Computed values

Calculations on monoclinic In2HfTi2Mo4S14 (No. 4) with r²SCAN yield a mean atomic volume of 25 Å3/atom.
With r²SCAN, we obtain for Sc2O3 (Pnma) (no spin) a mean atomic volume of 11 Å3/atom. In experiments on Sc2O3 (Ia-3), the volume is 11.96 Å³/atom (diffraction).
Calculations on orthorhombic ScGa3N4 (No. 31) with r²SCAN yield a mean atomic volume of 11 Å3/atom.
Calculations on orthorhombic SrMg4O5 (No. 71) with r²SCAN yield a mean atomic volume of 11 Å3/atom.
With r²SCAN, we obtain for In(NH3)F3 (R3c) a mean atomic volume of 9 Å3/atom.
With r²SCAN, we obtain for TiSi2N4 (R-3) a mean atomic volume of 11 Å3/atom.
Calculations on rhombohedral Cs6CdTl6Sn6 (No. 148) with r²SCAN yield a mean atomic volume of 42 Å3/atom.
With r2SCAN+rVV10, we obtain for monoclinic As2Se2S (No. 12) a mean atomic volume of 24 Å3/atom.
With r²SCAN, we obtain for HfAlC (P-3) a mean atomic volume of 14 Å3/atom.
With r2SCAN+rVV10, we obtain for triclinic Sn2SbO6 (No. 2) a mean atomic volume of 12 Å3/atom.
Calculations on orthorhombic Li2Fe3O5 (No. 63) with r2SCAN+U yield a mean atomic volume of 9 Å3/atom.
With r2SCAN+rVV10, we obtain for monoclinic scandium(III) selenide (No. 12) a mean atomic volume of 24 Å3/atom.